DFT results

hexagonal Ge3 Lu5 (P6$_3$/mcm) by r²SCAN+rVV10 → enthalpy of formation -0.90 eV/atom; vs experiment: formation enthalpy = -745 kJ/mol (give or take 0.023, at 298 K)
monoclinic O11 Pr2 Te4 (C2/c) by r²SCANh → enthalpy of formation -1.94 eV/atom
1T-nickel ditelluride by r²SCAN, corrected for spin-orbit coupling → enthalpy of formation -0.22 eV/atom; vs experiment: formation enthalpy = -21 kcal/mol (298 K)
delafossite copper(I) ferrite (R$\bar{3}$m) by r²SCANh → enthalpy of formation -1.33 eV/atom; vs experiment: formation enthalpy = -127.3 kcal/mol (single crystal, 298 K)
NiAs-type nickel monosulfide by r²SCAN+D4 → enthalpy of formation -0.51 eV/atom; vs experiment: formation enthalpy = -92.8 kJ/mol (NiAs type, 298 K)
rhombohedral nickel(II) carbonate (NiCO$_3$) (R$\bar{3}$c) by RPBE → enthalpy of formation -0.98 eV/atom; vs experiment: formation enthalpy = -694.5 kJ/mol (298.15 K)
pyrite-type manganese ditelluride (Pa$\bar{3}$) by HSE06, corrected for spin-orbit coupling → enthalpy of formation -0.51 eV/atom; vs experiment: formation enthalpy = -30 kcal/mol (298 K)
rhombohedral Co3 S2 Sn2 (R$\bar{3}$m) by r²SCAN → enthalpy of formation -0.29 eV/atom
tetragonal Co1 Ge3 La1 (I4mm) by r²SCAN+D4 → enthalpy of formation -0.59 eV/atom
full-Heusler Ru$_2$MnGe by r²SCAN → enthalpy of formation -0.35 eV/atom
monoclinic tantalum(V) chloride (TaCl$_5$) (C2/m) by BLYP (remark: it relaxed far from the starting structure) → enthalpy of formation -1.47 eV/atom; vs experiment: formation enthalpy = -859 kJ/mol (monoclinic, 298 K)
triclinic niobium(V) iodide (NbI$_5$) (P$\bar{1}$) by r²SCAN+D3 → enthalpy of formation -0.52 eV/atom; vs experiment: NbI5 (phase not stated): formation enthalpy = -64.6 kcal/mol, or -0.467 eV/atom (298 K)